Calculated properties

* Ag$_{2}$HgOSeSiTe$_{2}$ in #8: HSE atomic volume 27.4 Å3/atom
* PtNi2 in Cmcm: PET-OMat-S (machine-learned potential) atomic volume 12.5 Å3/atom
* AgCuSn in #216: PET-MAD-S 1.6 (machine-learned potential) atomic volume 19.2 Å3/atom
* AsLaZr in #129: r²SCAN atomic volume 24.9 Å3/atom
* NiPtBi2 in P-3m1: r²SCAN+rVV10 atomic volume 20.8 Å3/atom
* InGaSb2 in P3m1: GGA-PBEsol atomic volume 31.6 Å3/atom
* LaO$_{4}$Pt in #2: GGA-PBEsol atomic volume 14.1 Å3/atom
* Te$_{4}$Ti$_{5}$ in #87: PET-OMat-S (machine-learned potential) atomic volume 21.8 Å3/atom; vs experimental value: volume 21.65 Å³/atom (diffraction)
* IrSSb in #29: GGA-PBEsol atomic volume 18.2 Å3/atom; vs experimental value: volume 18.23 Å³/atom (diffraction)
* Sr3Si2As4 in C2/c: r²SCAN atomic volume 27.2 Å3/atom; vs experimental value: volume 26.78 Å³/atom (diffraction)
* AlGa5PAs2Sb3 in Cm: GGA-PBEsol atomic volume 25.1 Å3/atom
* KAlTe2 in C2/c: r²SCAN atomic volume 37.3 Å3/atom
* Bi$_{2}$ClInS$_{4}$ in #12: SevenNet-l3i5 (machine-learned potential) atomic volume 25.9 Å3/atom
* AlCr$_{4}$Nb$_{5}$ in #123: GGA-PBEsol atomic volume 14.8 Å3/atom
* AlCo$_{2}$Ta in #225: r²SCAN atomic volume 13.0 Å3/atom
* C$_{4}$TiVZr$_{2}$ in #160: GGA-PBEsol atomic volume 11.0 Å3/atom
* CFLaO$_{3}$ in #189: GGA-PBEsol atomic volume 12.2 Å3/atom
* AlGaMgSSe$_{2}$Te in #1: PET-MAD-S 1.6 (machine-learned potential) atomic volume 26.4 Å3/atom
* CaGe$_{2}$Pd in #63: r²SCAN atomic volume 19.1 Å3/atom
* Al$_{2}$As$_{3}$Ga in #36: r²SCAN atomic volume 22.9 Å3/atom
* AgHfHgTi in #35: TM atomic volume 18.9 Å3/atom
* La$_{2}$NaSe$_{4}$Tl in #10: r²SCAN atomic volume 30.8 Å3/atom
* GeRh$_{2}$Zn in #123: r²SCAN+D3(BJ)-ATM atomic volume 13.5 Å3/atom
* MgHfTiO5 in Cmc21: r²SCAN atomic volume 12.2 Å3/atom
* NiPdSnTi in #216: r²SCAN atomic volume 15.3 Å3/atom
* ScV$_{2}$ in #139: r²SCAN atomic volume 16.8 Å3/atom
* As$_{2}$Cu$_{4}$Y in #136: SevenNet-0 (machine-learned potential) atomic volume 15.5 Å3/atom
* V2FeCoPtNi3 in Imm2: MACE-MPA-0 (machine-learned potential) atomic volume 12.2 Å3/atom
* B$_{2}$FeNb$_{2}$ in #127: LDA atomic volume 10.8 Å3/atom
* Er$_{2}$O$_{7}$Zr$_{2}$ in #12: MACE-MPA-0 (machine-learned potential) atomic volume 16.6 Å3/atom
* ordered Sr$_{0.5}$Ca$_{0.5}$Mg$_{2}$AsP in #65: MACE-MPA-0 (machine-learned potential) atomic volume 23.4 Å3/atom
* Ag8Sn3 in C2/m: PET-MAD-S 1.6 (machine-learned potential) atomic volume 19.2 Å3/atom